Simulation summary

formula & symmetry & system & functional & remark & result & expt. \\
\hline
CuAu$_{2}$Ti & #99 & - & SevenNet-l3i5 (machine-learned potential) & - & shear modulus (Hill average) 17.45 GPa; Young's modulus (Hill average) 50.12 GPa; elastic constant C11 138.3 GPa; elastic constant C12 131.6 GPa; elastic constant C13 123.4 GPa; elastic constant C33 144.0 GPa & - \\
In8P7As & F-43m & - & PBEsol & without LO-TO splitting & top optical phonon 322 cm-1 & - \\
ordered Mg$_{0.6}$Hg$_{0.4}$Se & #119 & - & PBEsol+D3 & - & volume 26.8 Å³/atom & - \\
Ga$_{3}$BP$_{4}$ & #115 & +0.75% biaxial strain in the (001) plane & GW (G0W0 from HSE06) & - & calculated band gap 1.65 eV & - \\
SnSi5 & Imm2 & -4.5% uniaxial strain along [001] & PBEsol & - & volume 21.6 Å³/atom & - \\
Cu$_{3}$WTi$_{4}$ & #123 & - & EAM (force field) & - & lowest optical phonon at the zone centre (negative if imaginary) 79.26 cm⁻¹ & - \\
Zr$_{6}$CO$_{2}$ & #162 & - & LAK & doubtful: it includes the strain energy of another functional's geometry & energy of formation -1.49 eV/atom & - \\
PbCdP$_{2}$ & #122 & - & LDA & - & energy of formation 0.12 eV/atom & - \\
Co3NiSi4 & R3 & - & LDA & - & energy of formation -0.72 eV/atom & - \\
CaLaIrIn & Amm2 & - & BLYP & - & density of states within about 0.2 eV of the Fermi level 0.666 states/eV per atom; mean Fermi velocity 3.578 10⁵ m/s & - \\
Sn$_{2}$GaMgBa & #119 & - & SevenNet-0 (machine-learned potential) & - & shear modulus (Hill average) 4.38 GPa; Young's modulus (Hill average) 12.58 GPa; elastic constant C11 43.55 GPa; elastic constant C12 22.56 GPa; elastic constant C13 30.28 GPa; elastic constant C33 45.57 GPa & - \\
ZnSnSe$_{2}$ & #160 & at 4 GPa & rVV10 & - & volume 25.6 Å³/atom & - \\
Ga$_{3}$Fe$_{4}$Ge & #123 & - & PBEsol+DMFT & - & largest lasting moment of a d shell in the paramagnet 0.669 μB; largest instantaneous moment of a d shell 1.798 μB; mass enhancement of the quasiparticles 1.694 & - \\
TlNiCoMn & #216 & - & PET-OMat-S (machine-learned potential) & without LO-TO splitting & top optical phonon 211 cm-1 & - \\
ScLa2Ga3 & P4/mmm & - & PET-OMat-S (machine-learned potential) & - & volume 24.1 Å³/atom & - \\
Zr6NiIn2 & P-62m & - & OFR2 & doubtful: it includes the strain energy of another functional's geometry & energy of formation -0.31 eV/atom & - \\
Pt$_{3}$Ge$_{2}$ & #164 & on the lattice of Rh3Ge2 & PBEsol & - & mean distance to the nearest neighbour 2.455 Å; mean distance from the Pt site to its first shell of neighbours 2.729 Å & - \\
Zn$_{5}$CuIr$_{2}$ & #139 & - & PBEsol & - & volume 13.1 Å³/atom & - \\
Ta3Co2In3 & P-62m & - & BLYP & - & net moment 0.22 μB/atom & - \\
TiSi2-type Al$_{2}$Ru & - & -0.75% uniaxial strain along [010] & LAK & - & calculated band gap 0.27 eV & unstrained Al2Ru (Fddd): band gap 0.3 eV (polycrystal, 95% dense, Arrhenius fit of resistivity above 500 K) \\
AlAuTi & #187 & - & PBEsol & - & phonon-limited resistivity at 300 K 39.2 μΩ cm & - \\
Nb5Cu & Cmmm & - & optPBE-vdW & - & volume 17.3 Å³/atom & - \\
K$_{3}$SbTe$_{4}$ & #217 & - & SCAN+rVV10 & - & calculated band gap 0.47 eV & - \\
RuAgBi2O6 & R3 & - & AM05 & - & energy of formation -0.91 eV/atom & - \\
CdCN2 & R-3m & +1% biaxial strain in the (0001) plane & r²SCAN & - & lattice constant a 3.583 Å; lattice constant c 14.46 Å; density 4.723 g/cm³; mean distance to the nearest neighbour 1.517 Å; shortest distance from N to its first shell of neighbours 1.228 Å; longest distance from N to its first shell of neighbours 1.228 Å & unstrained CdCN2 (R-3m): a = 3.532, c = 14.555 Å (diffraction) \\
ordered Zn$_{0.2}$Cd$_{0.8}$S$_{0.4}$Se$_{0.6}$ & #44 & - & r²SCAN & - & density 5.188 g/cm³; mean distance to the nearest neighbour 2.540 Å; lattice constant a 4.170 Å; lattice constant b 4.193 Å; lattice constant c 29.88 Å; mean distance from the Zn site to its 4 nearest neighbours 2.438 Å & - \\
TiCaB$_{4}$ & #191 & - & PBEsol & - & bulk modulus 181 GPa & - \\
ordered RbNa$_{0.5}$Li$_{0.5}$Te & #115 & - & PBEsol & - & elastic constant C33 26.89 GPa; elastic constant C44 8.04 GPa; Poisson's ratio (Hill average) 0.282; longitudinal speed of sound in a polycrystal 2.894 km/s; transverse speed of sound in a polycrystal 1.594 km/s; elastic Debye temperature 163.2 K & - \\
LiNO2 & Amm2 & - & vdW-DF3-opt2 & - & volume 12.2 Å³/atom & - \\
TaW2CN2 & Amm2 & - & LDA (VWN) & - & density of states within about 0.2 eV of the Fermi level 0.336 states/eV per atom & - \\
TiAl5 & Cm & - & GAM & - & energy of formation -0.17 eV/atom & - \\
SnPbTe$_{2}$ & #166 & - & LDA & - & energy of formation -0.31 eV/atom & - \\